* Au5AgZn in P4/mmm, no. 123: TM calculated band gap 0.00 eV
* 2H-tungsten(IV) telluride in P63/mmc, no. 194: evGW0@r2SCAN calculated band gap 1.15 eV [experimental value: WTe2 (6-layer polytype, Pmn21): band gap 0.03 eV (film, doped, 2 layers, 10 K, ARPES)]